First-principles data

When LiCu3TiTe4 in P-43m (+3% biaxial strain in the (111) plane) is calculated with r2SCAN meta-GGA, the cell length a is 6.155 Å, the volumetric mass density is 5.394 g/cm^3, the avg. NN distance r_NN is 2.622 Å, the minimum first-shell distance around Cu is 2.618 Å, the longest Cu–neighbour distance in the first coordination sphere is 2.675 Å and the strain perpendicular to the (111) plane is -2.732 %. In experiments on unstrained LiCu3TiTe4 (P-43m), a = 5.983 Å (single crystal, 293 K, single-crystal X-ray diffraction). We ran DFT (PBEsol) on SrScZn2Ga2 in P-3m1 (remark: without LO-TO splitting) and found that its highest optical phonon frequency at Γ is 226 cm⁻¹. When ScPdCuSn in F-43m is calculated with HSE06 hybrid DFT, the theoretical energy band gap is 0.00 eV. We ran DFT (PBEsol) on BeZnSn2N4 in I-4 and found that its m_e* is 0.09 m₀. We ran r2SCAN meta-GGA on V3Ni2 in I4/mmm and found that its density of states N(E) averaged over approximately E_F ± 0.2 eV is 0.870 states/eV per atom. When ScAlTe3 in P21/m is calculated with DFT (PBEsol) (remark: without LO-TO splitting), the highest optical phonon frequency at Γ is 380 cm⁻¹. When SrCu2Sn2 in C2/m is calculated with HSEsol+SOC, the density of states N(E) averaged over approximately E_F ± 0.2 eV is 0.303 states/eV per atom. We ran DFT (PBEsol) on chalcopyrite AgInSe2 in I-42d (+1.5% biaxial strain in the (110) plane) and found that its lowest zone-center optical phonon frequency (negative if imaginary) is 28.83 cm⁻¹. We ran AM05 on RbAgSi2 in P4/mmm (remark: doubtful) and found that its static dielectric constant is 6.6. When Sc2InAlN4 in P2/m is calculated with SG4, the bulk elastic modulus is 213 GPa. We ran HSE06 hybrid DFT on Zr2TiSiO8 in Imm2 (on the lattice of Zr2TiGeO8) and found that its avg. NN distance r_NN is 1.898 Å and its mean Si-site bond distance (CN = 6) is 1.861 Å. When InAlPSb in R3m is calculated with r2SCAN meta-GGA (remark: without LO-TO splitting), the highest optical phonon frequency at Γ is 426 cm⁻¹. We ran r2SCAN meta-GGA on Rb2SrSn2Se4 in C2/m and found that its theoretical energy band gap is 0.98 eV. When Y6C2NO3 in C2/m (at 2 GPa) is calculated with r2SCAN meta-GGA (remark: without LO-TO splitting), the highest optical phonon frequency at Γ is 570 cm⁻¹. When AgCoS2 in C2/m is calculated with HSE06 hybrid DFT, the theoretical energy band gap is 1.31 eV. We ran vdW-DF3-opt2 on Cu2Al in I4/mmm and found that its theoretical energy band gap is 0.00 eV. When KScS2 in P-3m1 is calculated with r2SCAN meta-GGA, the V/N is 23.3 A^3/atom. In the lab, KScS2 (R-3m) shows a volume of 22.76 Å³/atom (292 K, diffraction). When NaScBi2O6 in R3 is calculated with HSE06 hybrid DFT, the theoretical smallest valence-to-conduction band gap at the same k-point is 1.772 eV. We ran HSE06 hybrid DFT on In3P2As in Cm and found that its ΔE_f is -0.34 eV per atom. We ran SevenNet-l3i5 (machine-learned potential) on rock-salt SiC in Fm-3m and found that its total energy with respect to the P63mc structure is 744.5 meV atom⁻¹. We ran r2SCAN meta-GGA on Pb2Sn2Te3Se in Cm and found that its highest zone-center phonon frequency of the computed cell is 123.2 cm⁻¹. When Y4C3 in I-43d is calculated with r2SCAN meta-GGA, the m_e* is 0.22 m₀. We ran r²SCAN+rVV10 on FeAl in Cmcm and found that its V/N is 12.9 A^3/atom. Experiment gives FeAl (Pm-3m) a volume of 12.32 Å³/atom (diffraction). When PbTiTeO6 in P312 is calculated with HSE06 hybrid DFT, the theoretical smallest valence-to-conduction band gap at the same k-point is 2.744 eV. When Sr2OS in R-3m is calculated with PBEsol+D3(BJ) (remark: doubtful: it includes the strain energy of another functional's geometry), the ΔE_f is -2.54 eV per atom. When chalcopyrite ZnSiN2 (+0.5% biaxial strain in the (001) plane) is calculated with PBEsol on HSE06 bands with spin–orbit coupling, the spherically averaged electron mobility μ_n (300 K) is 379.1 cm²/Vs, the average electron mobility in the strained plane at 300 K is 422.8 cm²/Vs, the electron mobility μ_⊥ (perpendicular to the strained plane, T = 300 K) is 291.8 cm²/Vs, the hole mobility μ_h at 300 K (averaged over directions) is 46.53 cm²/Vs, the mean in-plane hole mobility at 300 K (plane of strain) is 47.80 cm²/Vs and the hole mobility μ_⊥ at 300 K (perpendicular to the strain plane) is 44.00 cm²/Vs. When Ta3AgAu2 in C2/m is calculated with PET-OMat-S (machine-learned potential), the bulk elastic modulus is 183 GPa. When Al6GaSb3As4 in R3m is calculated with HISS+SOC, the theoretical energy band gap is 0.77 eV. When ZrSn2S6 in R-3 is calculated with SCAN+rVV10, the V/N is 23.3 A^3/atom. When YPt4In in F-43m is calculated with DFT (PBEsol), the direction-averaged Drude plasma frequency is 3.476 eV, the direction-averaged ρλ is 15.43 10⁻¹⁶ Ω m², the ν_VRH is 0.339, the longitudinal acoustic velocity (polycrystalline average) is 4.245 km s⁻¹, the shear sound speed (polycrystalline) is 2.095 km s⁻¹ and the Debye temperature (elastic) is 267.9 K. We ran DFT-LDA on Cu2CrS4 in P-42m (+2% biaxial strain in the (001) plane, other dimensions held) and found that its theoretical smallest valence-to-conduction band gap at the same k-point is 0.461 eV. When CsAuF6 in R-3 (-2% biaxial strain in the (10-10) plane) is calculated with r2SCAN meta-GGA, the lattice constant c is 7.812 Å, the volumetric mass density is 5.326 g/cm^3, the avg. NN distance r_NN is 2.054 Å, the minimum first-shell distance around F is 1.910 Å, the longest F–neighbour distance in the first coordination sphere is 1.911 Å and the strain perpendicular to the (10-10) plane is 1.180 %. When unstrained CsAuF6 (R-3) is measured, c = 8 Å (powder XRD).